formula, symmetry, case, experimental value, functional, remark, result
ThCr2Si2-type SrCo2P2, I4/mmm, -, -, GGA-PBE, -, "near-Fermi-level density of states (DOS, window half-width ≈ 0.4 eV) 0.690 states/eV per atom; spin polarisation of the electronic states near the Fermi level 17.85 %; maximum local spin moment 0.394 Bohr magnetons"
LaThAg4, P6/mmm, 2 + 2 superlattice, -, GGA-PBEsol, -, "near-Fermi-level density of states (DOS, window half-width ≈ 0.4 eV) 0.765 states/eV per atom"
Ru2NiPtGeSi3, Pm, 1 + 1 superlattice, -, rSCAN, -, "near-Fermi-level density of states (DOS, window half-width ≈ 0.4 eV) 0.250 states/eV per atom"
InGaSbBi, R3m, 1 + 1 superlattice, -, GGA-PBE, -, "near-Fermi-level density of states (DOS, window half-width ≈ 0.4 eV) 0.123 states/eV per atom"
PbSiCSn, Pmn2_1, -, -, PBEsol+SOC, -, "near-Fermi-level density of states (DOS, window half-width ≈ 0.4 eV) 0.345 states/eV per atom"
TiZrSiGe, Pm, -, -, revTPSS, -, "near-Fermi-level density of states (DOS, window half-width ≈ 0.4 eV) 0.380 states/eV per atom"
Be2YNbSiGe, P3m1, 1 + 1 superlattice, -, WC, -, "near-Fermi-level density of states (DOS, window half-width ≈ 0.4 eV) 0.246 states/eV per atom"
AlPtHf2, Pmmm, -, -, LAK, -, "near-Fermi-level density of states (DOS, window half-width ≈ 0.4 eV) 0.713 states/eV per atom"
Pd2SrAsSb, I4mm, -, -, r²SCAN, -, "near-Fermi-level density of states (DOS, window half-width ≈ 0.4 eV) 0.401 states/eV per atom"
Ta2AsP, Imm2, -, -, LDA (VWN), -, "near-Fermi-level density of states (DOS, window half-width ≈ 0.4 eV) 0.200 states/eV per atom"
Cr3Si-type NiV3, -, -, -, rSCAN, doubtful, "near-Fermi-level density of states (DOS, window half-width ≈ 0.4 eV) 1.169 states/eV per atom"
HfNbCN, R3m, 2 + 2 superlattice, -, WC, -, "near-Fermi-level density of states (DOS, window half-width ≈ 0.4 eV) 0.322 states/eV per atom"
NbTaLi2N2Cl2, P-6m2, 3 + 3 superlattice, -, PW91, -, "near-Fermi-level density of states (DOS, window half-width ≈ 0.4 eV) 0.408 states/eV per atom"
NiCoSi2Ge2, R3m, 4 + 4 superlattice, -, LDA, -, "near-Fermi-level density of states (DOS, window half-width ≈ 0.4 eV) 0.262 states/eV per atom"
Zn2AuAgCo4, P2/m, 1 + 1 superlattice, -, WC, -, "near-Fermi-level density of states (DOS, window half-width ≈ 0.4 eV) 1.019 states/eV per atom; spin polarisation of the electronic states near the Fermi level -61.63 %; maximum local spin moment 1.498 Bohr magnetons"
TiMoS4, P-6m2, -, -, PBE+D3(BJ), doubtful, "near-Fermi-level density of states (DOS, window half-width ≈ 0.4 eV) 0.229 states/eV per atom"
3C-Ag, -, -, "plasma energy 9.1 eV (Drude, interband term separate)", GGA-PBE, -, "near-Fermi-level density of states (DOS, window half-width ≈ 0.4 eV) 0.266 states/eV per atom; Drude plasma energy ħω_p averaged over directions 9.093 eV; ρ × λ (directional average) 8.680 10⁻¹⁶ Ω m²"
NiCoGeSi, P2_1/m, 1 + 1 superlattice, -, SCAN, -, "near-Fermi-level density of states (DOS, window half-width ≈ 0.4 eV) 0.372 states/eV per atom"
LiNaIn2O2, P4/mmm, 1 + 1 superlattice, -, GGA-PBEsol, "doubtful: the k-mesh, or the interpolation on it, may be too coarse", "near-Fermi-level density of states (DOS, window half-width ≈ 0.4 eV) 0.209 states/eV per atom"
Ga2NAs, Pmn2_1, -, -, GGA-PBEsol, -, "near-Fermi-level density of states (DOS, window half-width ≈ 0.4 eV) 0.095 states/eV per atom"
PbSnGeSi, Pmm2, 1 + 1 superlattice, -, LDA (VWN), -, "near-Fermi-level density of states (DOS, window half-width ≈ 0.4 eV) 0.104 states/eV per atom"
Mo2NbNi, Fm-3m, -, -, GGA-PBEsol, -, "near-Fermi-level density of states (DOS, window half-width ≈ 0.4 eV) 1.393 states/eV per atom"
NiPd2TiSi4, Pm, -, -, WC, "doubtful: the average over energy may be far from the value at the Fermi level itself, and can even change the other way", "near-Fermi-level density of states (DOS, window half-width ≈ 0.4 eV) 0.516 states/eV per atom"
Ni4PdFeMn2, P-4m2, 2 + 2 superlattice, -, GGA-PBEsol, -, "near-Fermi-level density of states (DOS, window half-width ≈ 0.4 eV) 1.216 states/eV per atom; spin polarisation of the electronic states near the Fermi level -11.29 %; maximum local spin moment 3.256 Bohr magnetons"
Mo6IrPt, P-4m2, 2 + 2 superlattice, -, GGA-PBE, -, "near-Fermi-level density of states (DOS, window half-width ≈ 0.4 eV) 1.052 states/eV per atom"
WMoGe2Si2, P4mm, 1 + 1 superlattice, -, AM05, -, "near-Fermi-level density of states (DOS, window half-width ≈ 0.4 eV) 0.205 states/eV per atom"
orthorhombic PdGe, -, -, -, GGA-PBEsol, -, "near-Fermi-level density of states (DOS, window half-width ≈ 0.4 eV) 0.269 states/eV per atom"
PtCo, P4/nmm, 4 + 4 superlattice, "PtCo (P4/mmm): ordered moment 1.7 μB (powder, for Co, neutron diffraction)", GGA-PBE, -, "near-Fermi-level density of states (DOS, window half-width ≈ 0.4 eV) 1.286 states/eV per atom; spin polarisation of the electronic states near the Fermi level -43.49 %; maximum local spin moment 1.912 Bohr magnetons"
WZrC, P3m1, -, -, r²SCAN, -, "near-Fermi-level density of states (DOS, window half-width ≈ 0.4 eV) 0.455 states/eV per atom"
A15 IrMo3, -, -, -, SCAN, -, "near-Fermi-level density of states (DOS, window half-width ≈ 0.4 eV) 1.067 states/eV per atom"
AuBiPCl, R3m, -, -, rVV10, -, "near-Fermi-level density of states (DOS, window half-width ≈ 0.4 eV) 0.508 states/eV per atom"
PdNiCo2Fe2, P3m1, 1 + 1 superlattice, -, PW91, -, "near-Fermi-level density of states (DOS, window half-width ≈ 0.4 eV) 1.216 states/eV per atom; spin polarisation of the electronic states near the Fermi level -54.80 %; maximum local spin moment 2.641 Bohr magnetons"